Calculated properties

Task: estimate the HSE06+D3(BJ) result for orthorhombic SnMgO2 (Imma, orthorhombic) (Imma ordering).
Answer: computed bandgap energy 2.6 eV

Task: estimate the r2SCAN meta-GGA result for Bi2RuFeO6 (R3) (+3% uniaxial strain along [0001]).
Answer: computed bandgap energy 0.0 eV

Q: What does r2SCAN meta-GGA give for tetragonal Al5Mg2 (I4/mmm, tetragonal)?
A: The computed bandgap energy is 0.0 eV.

Q: What does DFT (PBEsol) give for orthorhombic Ge2SSe (Pmn21, orthorhombic)?
A: The computed bandgap energy is 0.7 eV.
When Ge2SSe (alloy, Pnma) is measured, the band gap is 1.28 eV (optical absorption).